Calculations on zinc-blende beryllium sulfide with PBE0 yield a theoretical min. direct gap of 7.561 eV.
Calculations on wurtzite gallium phosphide with r2SCAN+rVV10 yield a theoretical min. direct gap of 1.729 eV. Measurements on GaP (wurtzite, P63mc) find a band gap of 2.13 eV (nanostructure, 4 K).